| Crystal | Space group | System | measured | Functional | Average volume per atom [Å3/atom] |
|---|---|---|---|---|---|
| CdHg₂Zn₂Se₅ | R3m, No. 160 | - | - | HISS+SOC | 26.1 |
| chalcopyrite AgGaSe2 | I-42d | - | volume = 24.42 Å³/atom (diffraction) | MACE-MPA-0+D3(BJ) (machine-learned potential) | 24.7 |
| LiInSSe | I212121 | - | - | DFT-PBEsol | 24.0 |
| HgSc₂SeTe₃ | P1, No. 1 | - | - | DFT-PBEsol | 33.2 |
| Ti₂NbSi₂ | P4/mbm, No. 127 | -3% [110] uniaxial strain | - | HSE12s+SOC | 15.0 |
| AuZn₂Al₆ | P6̄2m, No. 189 | - | - | HISS | 16.5 |
| BiTeBr | P21/m | - | - | DFT (LDA) | 34.0 |
| NaLiZnSe₂ | Cm, No. 8 | - | - | optB88-vdW | 21.5 |
| Nb₅Fe | Cmmm, No. 65 | - | - | SCAN+rVV10 | 16.4 |
| Ti₇MnGe₄ | C2/m, No. 12 | - | - | PET-OMat-S (machine-learned potential) | 15.7 |
| SnGeSTe | Pm, No. 6 | +1% isotropic strain within the (100) plane | - | DFT-PBEsol | 27.4 |
| Ge₂STe₃ | Cm, No. 8 | -0.8% isotropic strain within the (001) plane | - | r²SCAN+D3(BJ) | 33.2 |